DFT results

(112̄0) rhombohedral ordered CdS₀.₄Se₀.₆ surface [R3m, No. 160], 4.2 Å thick film / HSE06 / VBM depth below vacuum 6.39 eV
L12 Ru₃Nb, germanium substitutional on niobium (GeNb), with 25% germanium / MVS / electronic density of states near the Fermi level (within about 0.4 eV) 1.066 states/eV per atom
monoclinic ordered W₀.₄Mo₀.₆S₀.₄Se₁.₆ [Cm, No. 8], 2D sheet, 2 layers thick / r2SCAN+D3(BJ) / direction-averaged hole mass mh (harmonic mean) 1.233 m_0
tetragonal molybdenum aluminum sulfide (Mo₄AlS₈) [I4̄m2, No. 119], (0 0 1)-oriented surface, 9.7 Å thick film / r²SCAN / net spin moment 0.08 μB/atom
(112̄0) trigonal Y₂CF₂ surface [P3̄m1, No. 164], 10.9 Å thick film / r²SCAN / VBM depth below vacuum 3.09 eV
Fr2Ag2HfSe4 [C2], Pt substituting for Ag (site 1 of 2), 1 in 8 / r²SCAN / lattice parameter a 6.304 Å / b-axis length 14.64 Å / c 6.375 Å / mean dopant-site bond length (CN = 4) 2.558 Å / change in cell volume per atom -0.987 %
(112̄0) rhombohedral ordered Mg₀.₂₅Cd₀.₅Zn₀.₂₅S surface [R3m, No. 160], 10.0 Å thick film / GAM / calculated bandgap 2.34 eV
hexagonal HfFe₆Sn₆ intermetallic [P6/mmm, No. 191], (101̄1)-oriented surface, 8.1 Å thick film / MACE-MPA-0 (machine-learned potential) (remark: not the ground state) / surface formation energy 0.98 J/m2
In5GaAs5Sb [Cm] / r²SCAN / lattice parameter a 16.04 Å / b-axis length 4.312 Å / c 10.28 Å
hexagonal Hf₂NiAl₃ intermetallic [P6₃/mmc, No. 194], neutral aluminum on the nickel site (AlNi), vs. pure elements, 36 atoms/cell / PBEsol / ΔEf 0.45 eV
tetragonal manganese nickel nitride (MnNiN₂) [I4̄2d, No. 122] / HSE06 (remark: doubtful: it includes the strain energy of another functional's geometry) / ΔEf 0.55 eV atom⁻¹
Ti3Ga [Pmmn] / r²SCAN / cell volume per atom 16.2 Å3/atom; vs expt.: Ti3Ga (P63/mmc): volume 16.54 Å³/atom (diffraction)